Volume: theory against experiment

C3H10BF4N (P21/m): calculated: r2SCAN+rVV10 8.26 Å³/atom | lab: 8.81 Å³/atom (100 K, diffraction)
K2ZnF4 (I4/mmm): calculated: PET-MAD-S 1.6 (machine-learned potential) 15.26 Å³/atom; DFT (LDA) 14.34 Å³/atom; PBE0 15.63 Å³/atom; DFT-PBE 16.24 Å³/atom; DFT (r2SCAN) 15.26 Å³/atom; DFT-PBEsol 15.35 Å³/atom; hybrid DFT (HSE06) 15.66 Å³/atom; rev-vdW-DF2 15.56 Å³/atom | lab: 15.42 Å³/atom (diffraction)
Ba3GeS5 (Pnma): calculated: hybrid DFT (HSE06) 27.94 Å³/atom; DFT (LDA) 25.73 Å³/atom; revPBE 29.51 Å³/atom; vdW-DF-cx 26.77 Å³/atom; HSE06+D3 26.34 Å³/atom; AM05 27.19 Å³/atom; DFT (r2SCAN) 28.01 Å³/atom; PBE0 27.92 Å³/atom | lab: 27.49 Å³/atom (296 K, diffraction)
AuPS4 (P-1): calculated: optB86b-vdW 25.3 Å³/atom; rev-vdW-DF2 25.44 Å³/atom; r2SCAN+rVV10 25.53 Å³/atom | lab: 26.50 Å³/atom (diffraction)
C2H9Cl2NNiO4 (P21): calculated: r2SCAN+U+rVV10 9.51 Å³/atom | lab: 9.82 Å³/atom (293 K, diffraction)
Li2SeO4 (R-3): calculated: DFT (r2SCAN) 12.46 Å³/atom | lab: 12.41 Å³/atom (diffraction)
GeV2O4F2 (Pnma): calculated: CHGNet 0.3.0 (machine-learned potential) 12.18 Å³/atom; DFT-PBEsol 11.21 Å³/atom; r2SCAN+U 11.48 Å³/atom; PET-OMat-S (machine-learned potential) 12.09 Å³/atom; DFT (r2SCAN) 11.28 Å³/atom | lab: 11.33 Å³/atom (diffraction)
NaGaH4 (Cmcm): calculated: optB88-vdW 12.94 Å³/atom; DFT (LDA) 11.82 Å³/atom; PET-MAD-S 1.6+D3(BJ) (machine-learned potential) 12.69 Å³/atom; DFT (r2SCAN) 12.99 Å³/atom; r2SCAN+rVV10 12.63 Å³/atom; DFT-PBEsol 12.79 Å³/atom; DFT-PBE 13.64 Å³/atom; r2SCANh 13 Å³/atom | lab: 13.32 Å³/atom (diffraction)
alpha-Hf(HPO4)2·H2O: calculated: r2SCAN+rVV10 10.6 Å³/atom | lab: 11.15 Å³/atom (diffraction)
KB5O7(OH)2·H2O (P21/c): calculated: r2SCAN+rVV10 9.71 Å³/atom | lab: 10.09 Å³/atom (293 K, diffraction)
U2Ti3Si4 (P21/c): calculated: DFT (r2SCAN) 17.67 Å³/atom | lab: 17.27 Å³/atom (diffraction)
CaBiVO5 (Pbca): calculated: DFT (r2SCAN) 14.84 Å³/atom; r2SCAN+U 14.85 Å³/atom | lab: 14.78 Å³/atom (diffraction)
GdI3·9H2O (Pmmn): calculated: r2SCAN+rVV10 12.64 Å³/atom | lab: 13.04 Å³/atom (diffraction)
C8H9NOS (P-1): calculated: r2SCAN+D3(BJ) 9.67 Å³/atom; HSE06+D3 10.01 Å³/atom; r2SCAN+rVV10 9.6 Å³/atom; rVV10 9.696 Å³/atom | lab: 10.35 Å³/atom (223 K, diffraction)
filled skutterudite GdFe4P12: calculated: PBE+U 13.92 Å³/atom; DFT (r2SCAN) 13.77 Å³/atom | lab: 13.93 Å³/atom (diffraction)
CeNi5Sn (P63/mmc): calculated: DFT (r2SCAN) 14.19 Å³/atom | lab: 14.68 Å³/atom (diffraction)